Calculated properties

In experiments on SeOBr2 (phase not stated), the density is 3.38 g/cm³ (298 K). When SeOBr2 (P212121) is calculated with r²SCAN+D4, the theoretical density is 3.90 g cm⁻³ and the decomposition energy (negative if stable) is 35 meV atom⁻¹. Measurements on LiCrO2 (R-3m) find a Curie-Weiss temperature of -620 K (from the magnetic susceptibility). When layered lithium chromium oxide (R$\bar{3}$m) (transition: Néel) is calculated with r²SCAN+U fit to orders, the paramagnetic Curie temperature θ$_{p}$ by total-energy mapping of magnetic orders is -278 K. When Mn$_{3}$Rb$_{2}$Se$_{4}$ (Ibam) is calculated with DFT-PBE, the formation energy from the elements is -0.83 eV/atom. When Be$_{5}$Co$_{2}$Fe$_{8}$Si$_{5}$ (I4/m) (without spin polarization) is calculated with DFT-r2SCAN, the formation energy from the elements is -0.21 eV/atom. We ran r²SCANh on SrAg6O8 (Fm-3m) and found that its theoretical density is 5.76 g cm⁻³. We ran DFT-r2SCAN on Hf$_{3}$Y$_{2}$Ca$_{3}$O$_{12}$ (P1) and found that its formation energy from the elements is -3.67 eV/atom. When chromium niobate (Cmmm) is calculated with r²SCAN+U, the maximum local moment m$_{max}$ is 2.44 μ_B, the spontaneous magnetization is 0.00 T and the ferromagnetic stabilization energy relative to the lowest competing magnetic order is -8 meV per magnetic atom. We ran DFT-r2SCAN on AcBC$_{2}$N$_{2}$ (R$\bar{3}$m) and found that its theoretical density is 5.99 g cm⁻³, its decomposition energy (negative if stable) is 646 meV atom⁻¹, its atomisation energy per atom is 6.10 eV/atom and its total density of states (TDOS) at E$_{F}$ is 0.08 per eV per atom.